| Formula | Space group | System | measured | Method | Remark | Result |
|---|---|---|---|---|---|---|
| trigonal Y3Sc2InN6 | No. 156 | (0001) plane strained biaxially by +1%, remaining dimensions unchanged | - | PET-MAD-S 1.6 (machine-learned potential) | - | elastic strain energy 3.358 meV per atom; mean in-plane stress (negative in compression) 3.999 GPa |
| bcc iron | - | at 4 GPa | Fe (α, Im-3m) at ambient pressure: a = 2.866 Å; Fe (α, bcc, Im-3m) at ambient pressure: density = 7.87 g/cm³ (298 K) | PBE | - | cell parameter a 2.817 Å; crystallographic density D_x 8.293 g/cm3; mean NN distance 2.440 Å; minimum first-shell distance around Fe 2.440 Å; longest Fe bond length in the first coordination shell 2.440 Å; volumetric strain -1.913 % |
| trigonal WMoSe4 | No. 164 | under uniaxial strain of -1.5% in the [11-20] direction | Mo0.5W0.5Se2 (monolayer, P63/mmc): optical gap = 1.57 eV (monolayer, 300 K, photoluminescence) | HSE06@PBE | - | calculated energy band gap 1.20 eV |
| Sn3GeS8 | - | freestanding sheet, uniaxially strained by +2% along a shortest lattice vector | - | PBEsol | - | calculated energy band gap 1.09 eV |
| Bi4Se3Te3 | - | freestanding sheet | - | r2SCAN | doubtful | electron affinity χ 4.55 eV |
| Nb2CAs MAX phase | - | ε_biax = +1.5% in the (0001) plane | - | TPSS | - | electronic DOS in a window of about ±0.2 eV centered on the Fermi energy 0.330 states/eV per atom |
| trigonal Al3BiAsSb | No. 156 | - | - | LDA | - | lowest q = 0 optical phonon frequency ν_opt (minus sign if imaginary) 39.93 cm-1 |
| hexagonal NiAl7 | No. 187 | ε_biax = +2.25% in the (0001) plane | - | PET-OMat-S (machine-learned potential) | - | elastic strain energy 5.918 meV per atom; mean in-plane stress (negative in compression) 2.529 GPa |
| cubic indium(III) phosphide | No. 216 | - | band gap = 1.35 eV (cubic (-43m)) | GW (G0W0@PBE) | - | calculated smallest direct gap 1.183 eV |
| Zr3HfO8 | P4/mmm | - | - | r2SCAN | - | volume 10.9 Å³/atom |
| Bi3SbS2Te4 | Cm | +1.12% shear strain between [100] and [010] | - | PET-OMat-S (machine-learned potential) | doubtful: it relaxed to a cell whose proportions differ from the given one's by over 8% | elastic strain energy -0.026 meV per atom; stress in shear -0.002 GPa |
| rhombohedral Zr2Ta3 | No. 166 | - | - | EAM (force field) | without LO-TO splitting | highest Γ-point phonon frequency 207 cm-1 |
| orthorhombic PbSnSTe | No. 25 | ε_biax = -1.5% in the (001) plane | - | MACE-MPA-0 (machine-learned potential) | - | elastic strain energy 2.953 meV per atom; mean in-plane stress (negative in compression) -0.991 GPa |
| tetragonal TaW | No. 123 | - | - | AM05 | - | volume 16.9 Å³/atom |
| trigonal In5AlAs6 | No. 156 | - | - | PBE | - | volume 28.6 Å³/atom |
| orthorhombic Fe14CoNi | No. 65 | ε_biax = -1% in the (001) plane | - | SevenNet-0 (machine-learned potential) | - | volume 11.5 Å³/atom |